Computed values

[rev-vdW-DF2] CdPbSSe (space group R3m), -2% equibiaxial strain in (10-10): energy relative to the unstrained cell = 5.749 meV/atom, mean in-plane stress, positive in tension = -1.840 GPa
[PBEsol] Cd3BiO8 (space group R-3m): calculated band gap = 0.00 eV
[MACE-MPA-0 (machine-learned potential)] ordered HgSe0.5Te0.5 (space group P-4m2), -4.5% strain applied along the [001] axis: energy relative to the unstrained cell = 3.965 meV/atom, uniaxial stress, positive in tension = -0.762 GPa
[PBE] Ti2CTe2 (space group I4/mmm), in the unit cell of Hf2CTe2: density of states within about 0.2 eV of the Fermi level = 0.926 states/eV per atom, spin polarisation near the Fermi level = 26.11 %, largest spin moment on one atom = 0.084 μB
[PBEsol] Ta4Nb3C7 (space group R3m), -1% biaxial strain in the (0001) plane: lattice constant a = 3.112 Å, lattice constant c = 54.29 Å, density = 11.89 g/cm³, mean distance to the nearest neighbour = 2.209 Å, shortest distance from Ta to its first shell of neighbours = 2.203 Å, longest distance from Ta to its first shell of neighbours = 2.215 Å
[PBE] GaAl2 (space group Cmcm): volume = 17.1 Å³ per atom
[r2SCAN] defect chalcopyrite CdGa2Se4 (space group I-4), +1.5% biaxial strain in the (110) plane: electron effective mass = 0.17 electron masses; vs measured: unstrained CdGa2Se4 (I-4): electron mass 0.14 m_e (single crystal, 13 K, analysis of measured exciton spectra)
[PBE] HfVO4 (space group P-4m2) (remark: doubtful): mean distance to the nearest neighbour = 1.981 Å